First-principles data

In the lab, unstrained CuGeO3 (Pmma) shows a volume of 11.95 Å³/atom (diffraction). Within r²SCAN+D3(BJ), orthorhombic CuGeO₃ (-0.5% biaxial strain in the (001) plane) (remark: not the ground state) is found to have a mean atomic volume of 11.7 A^3/atom.
monoclinic Ba₃NF₃ (space group P2₁/m) was studied in HISS+SOC, where its mean atomic volume equals 22.7 A^3/atom.
Within r2SCAN meta-GGA, Au5In (space group P-62m) is found to have a mean atomic volume of 18.1 A^3/atom.
Within HSE06 hybrid DFT, orthorhombic W₂PtPd₃ intermetallic (space group Pmm2) is found to have a mean atomic volume of 14.8 A^3/atom.
Within PET-OMat-S (machine-learned potential), rhombohedral Hf₂Cr₃Mn intermetallic (space group R-3m) (+2.4% uniaxial strain along [11-20]) is found to have a mean atomic volume of 14.7 A^3/atom.
Within GGA-PBEsol, tetragonal ordered In₀.₂₅Ga₀.₅Al₀.₂₅As (space group P-42m) is found to have a mean atomic volume of 24.0 A^3/atom.
Within GGA-PBEsol, InAl2NP2 (space group Imm2) is found to have a mean atomic volume of 18.2 A^3/atom.
In experiments on ScS (Fm-3m), the volume is 17.23 Å³/atom (diffraction). Within HSE06 hybrid DFT, ScS (space group P63/mmc) is found to have a mean atomic volume of 17.8 A^3/atom.
Within PET-OMAD-S (machine-learned potential), cubic HfNbZn₂ intermetallic (space group Fm-3m) is found to have a mean atomic volume of 16.4 A^3/atom.
cubic IrRhCdAl intermetallic (space group F-43m) was studied in LDA+SOC, where its mean atomic volume equals 14.4 A^3/atom.
As measured, TaN (P-6m2) has a volume of 10.78 Å³/atom (diffraction). WC-type TaN was studied in SOGGA, where its mean atomic volume equals 10.6 A^3/atom.
Within r²SCAN+SOC, rhombohedral B₂Al₃N₃P₂ (space group R3m) is found to have a mean atomic volume of 11.4 A^3/atom.